First-principles data

* GaAl2P3 (Imm2): DFT (PBE) average volume per atom 20.9 Å^3/atom
* Li8GeO6 (R-3): DFT (PBEsol) average volume per atom 8.0 Å^3/atom; vs experiment: Li8GeO6 (P63cm): volume = 9.37 Å³/atom (diffraction)
* Li5SbO5 (C2/m), uniaxial strain ∥ [001]: +3%: PET-OMat-S (machine-learned potential) average volume per atom 10.2 Å^3/atom; vs experiment: unstrained Li5SbO5 (C2/m): volume = 9.64 Å³/atom (diffraction)
* spinel MgGa2O4 (Fd-3m), -1% biaxial strain in the (001) plane: GFN1-xTB (tight binding) average volume per atom 11.0 Å^3/atom
* CaCu2O2 (I41/amd), -1.6% uniaxial strain along [110]: DFT (r2SCAN) average volume per atom 13.0 Å^3/atom
* CdSnSb2 (R3m), uniaxial strain ∥ [1-100]: -0.75%: DFT (PBEsol) average volume per atom 34.3 Å^3/atom
* NiCu (Cmmm): SevenNet-l3i5 (machine-learned potential) average volume per atom 11.3 Å^3/atom
* Pb2TiSnO6 (Fm-3m): DFT (PBEsol) average volume per atom 12.8 Å^3/atom
* Co3Ru3Ni2 (Pmm2): PET-OMat-S (machine-learned potential) average volume per atom 11.8 Å^3/atom
* CrMn2Se3 (C2/m): MACE-MPA-0 (machine-learned potential) average volume per atom 19.5 Å^3/atom
* PbGeSi14 (P-42m): DFT (PBEsol) average volume per atom 21.2 Å^3/atom
* CaCu5-type ThNi5, -0.75% equibiaxial strain in (0001): MACE-MPA-0 (machine-learned potential) average volume per atom 13.9 Å^3/atom; vs experiment: unstrained ThNi5 (P6/mmm): volume = 14.02 Å³/atom (diffraction)
* PbMg4SeTe4 (R3m): DFT (r2SCAN) average volume per atom 34.3 Å^3/atom
* beta-Co, 10 GPa: DFT (r2SCAN) average volume per atom 10.4 Å^3/atom; vs experiment: Co (Fm-3m) at ambient pressure: volume = 11.13 Å³/atom (291 K, diffraction)
* Ta3N5 (Cmcm), -1% equibiaxial strain in (001): PET-MAD-S 1.6+D3(BJ) (machine-learned potential) average volume per atom 12.5 Å^3/atom; vs experiment: unstrained Ta3N5 (Cmcm): volume = 12.82 Å³/atom (diffraction)
* LiLaW2O8 (I-4): SevenNet-0 (machine-learned potential) average volume per atom 14.0 Å^3/atom
* hcp Cu (P63/mmc), +2.4% biaxial strain in the (11-20) plane: DFT (PBE) average volume per atom 12.2 Å^3/atom; vs experiment: unstrained Cu (Fm-3m): volume = 11.79 Å³/atom (293 K, diffraction)
* In7P3Sb4 (Imm2): MACE-MPA-0 (machine-learned potential) average volume per atom 31.7 Å^3/atom
* rock-salt InP: SevenNet-l3i5 (machine-learned potential) average volume per atom 21.3 Å^3/atom; vs experiment: InP (F-43m): volume = 25.27 Å³/atom (diffraction)
* PdNiGeSi (Pmm2), 1.5 GPa: optB86b-vdW average volume per atom 13.8 Å^3/atom
* Li2CuO2 (Imm2): DFT (LDA) average volume per atom 9.8 Å^3/atom; vs experiment: Li2CuO2 (Immm): volume = 9.80 Å³/atom (diffraction)
* CsCl-type LiMg: DFT (PBE) average volume per atom 20.2 Å^3/atom
* orthorhombic perovskite ScAlO3, uniaxial strain ∥ [001]: -1.5%: MACE-MPA-0 (machine-learned potential) average volume per atom 9.5 Å^3/atom; vs experiment: unstrained ScAlO3 (Pnma): volume = 9.30 Å³/atom (283 K, diffraction)
* NbGeO4 (Cmmm): DFT (PBE) average volume per atom 10.9 Å^3/atom